First-principles data

r²SCAN+SOC run on La2AgIn3 (Cm) finished: cell volume per atom = 27.4 Å3/atom
r2SCAN meta-GGA run on KLuSe2 (P-3m1), +1% biaxial strain in the (10-10) plane finished: cell volume per atom = 28.6 Å3/atom
PET-OMat-S (machine-learned potential) run on ordered Zn0.75Hg0.25S (P-43m, cubic) finished: cell volume per atom = 21.7 Å3/atom
HSE06 hybrid DFT run on Ca4AsSbO (I4mm), +0.8% biaxial strain in the (100) plane finished: cell volume per atom = 24.7 Å3/atom
HSE06 hybrid DFT run on ordered PbS0.25Se0.75 (R-3m, rhombohedral) finished: cell volume per atom = 28.7 Å3/atom
r2SCAN meta-GGA run on In2Al5As4P3 (R3m, rhombohedral) finished: cell volume per atom = 23.3 Å3/atom
MACE-MPA-0 (machine-learned potential) run on Mg4Cd2TeSe5 (P1, triclinic), -2% uniaxial strain along [001] finished: cell volume per atom = 29.0 Å3/atom
DFT (PBEsol) run on cubic SrCl2, -2.4% biaxial strain in the (111) plane finished: cell volume per atom = 27.1 Å3/atom [observed: unstrained SrCl2 (Fm-3m): volume 28.30 Å³/atom (diffraction)]
DFT-LDA run on intermetallic Nb6RhPt (Pm-3, cubic) finished: cell volume per atom = 16.4 Å3/atom
rVV10 run on PdPt2Te3Se3 (R3, rhombohedral) finished: cell volume per atom = 23.8 Å3/atom
MACE-MPA-0 (machine-learned potential) run on K2Rb2SeTe (R3m, rhombohedral) finished: cell volume per atom = 46.1 Å3/atom
PET-OMAD-S (machine-learned potential) run on KTaO3 (Pm-3m) finished: cell volume per atom = 12.7 Å3/atom [observed: volume 12.69 Å³/atom (298 K, diffraction)]
r²SCAN+D3(BJ) run on Hg3Zn3Se4Te2 (Cm), at 2 GPa finished: cell volume per atom = 26.5 Å3/atom
HISS run on copper sulfide CuS (Fm-3m, cubic) finished: cell volume per atom = 14.3 Å3/atom [observed: CuS (P63/mmc): volume 16.96 Å³/atom (295 K, diffraction)]
r²SCAN+D3(BJ) run on Zr2PbGeS6Se2 (Cm, monoclinic), at 3 GPa finished: cell volume per atom = 21.6 Å3/atom
PET-MAD-S 1.6 (machine-learned potential) run on potassium gold selenide KAuSe (Pnma, orthorhombic) finished: cell volume per atom = 33.0 Å3/atom [observed: KAuSe (Cmcm): volume 29.27 Å³/atom (diffraction)]